Simulation summary

KAgF2 (P-3m1) by r2SCAN => enthalpy of formation -2.0 eV/atom
SnTeO4 (Cmmm) by PBEsol => m_e* 0.44 mₑ
hexagonal K5LiSe3 (P-62m, No. 189) by PBE+D3 => atomic volume 35 Å³/atom
La2AsO2 (I4/mmm) by LDA (remark: doubtful) => near-Fermi-level density of states (DOS, window half-width ≈ 0.2 eV) 0.227 states/eV per atom
PbTiO2Te (P4mm) by SevenNet-l3i5 (machine-learned potential) => VRH shear modulus G 21.57 GPa, Hill Young's modulus E_H 58.49 GPa, elastic modulus C11 129.8 GPa, elastic modulus C12 68.95 GPa, elastic modulus C13 46.64 GPa, elastic modulus C33 69.02 GPa
spinel ZnCr2S4 (Fd-3m), -0.5% uniaxial strain along [001] by WC => largest atomic spin magnetic moment 3.046 Bohr magnetons
ZnPtO3 (Cmcm) by r2SCAN => enthalpy of formation -0.9 eV/atom
CaCo2SnO6 (R32) by MACE-MPA-0 (machine-learned potential) => atomic volume 11 Å³/atom
AuCu3-type ScIn3 (Pm-3m), -1.5% biaxial strain in the (111) plane by PBE => theoretical energy gap 0.0 eV
In2GaAs3 (P3m1) by PBE => lattice parameter along the a axis 4.277 Å, c lattice constant 10.49 Å, mass per unit volume 5.236 g/cm^3, ⟨d_NN⟩ 2.584 Å
rock-salt CsBr (Fm-3m) by LDA => atomic volume 44 Å³/atom
tetragonal BaPbSn2O6 (I-42m, No. 121), +1.5% biaxial strain in the (001) plane by PBE => atomic volume 15 Å³/atom
rhombohedral aluminum carbide, +1.5% biaxial strain in the (0001) plane by HSE06 => theoretical min. direct gap 2.890 eV
rhombohedral Mg5Au (R32, No. 155) by PBEsol => atomic volume 20 Å³/atom
cubic Ga3AlN4 (P-43m, No. 215), +1% uniaxial strain along [111], other dimensions held by PBE => minimum optical phonon frequency ω_min at the Γ point (imaginary modes negative) 185.3 cm-1, orientationally averaged electronic relative permittivity ε_r,∞ 5.659, static refractive index n(0) averaged over directions 2.379, optical birefringence (extraordinary minus ordinary) 0.015
Se (P21/c) by r2SCAN+D3(BJ) => atomic volume 30 Å³/atom; vs experiment: volume 29.25 Å³/atom (150 K, diffraction)